With r2SCAN, we obtain for AuNiSn$_{8}$ [C222] (-2% (001) biaxial strain) an average volume per atom of 23.4 Å^3/atom.
With PBEsol, we obtain for SrCo2O3 [Cmmm] an average volume per atom of 12.6 Å^3/atom.
As measured, AuCu3 (Pm-3m) has a volume of 13.08 Å³/atom (diffraction). Calculations on L12 AuCu$_{3}$ with HSE06 yield an average volume per atom of 13.4 Å^3/atom.
With PBEsol, we obtain for FeO$_{2}$Pd [R-3m] (remark: doubtful) an average volume per atom of 10.2 Å^3/atom.
With PBEsol, we obtain for BiInS$_{2}$ [C2/m] (under 6 GPa pressure) an average volume per atom of 22.6 Å^3/atom.
With r2SCAN, we obtain for La$_{2}$O$_{6}$ScY [P2$_{1}$/c] an average volume per atom of 14.3 Å^3/atom.
Experimentally, unstrained Mn3P (I-4) has a volume of 12.13 Å³/atom (diffraction). With PBEsol, we obtain for Mn$_{3}$P [I-4] (+0.8% axial strain in the [001] direction) an average volume per atom of 10.6 Å^3/atom.
As measured, UGa2 (P6/mmm) has a volume of 20.52 Å³/atom (diffraction). With BEEF-vdW, we obtain for UGa2 [P6/mmm] (remark: doubtful: the cell's symmetry or starting geometry may have kept it from a lower structure) an average volume per atom of 19.7 Å^3/atom.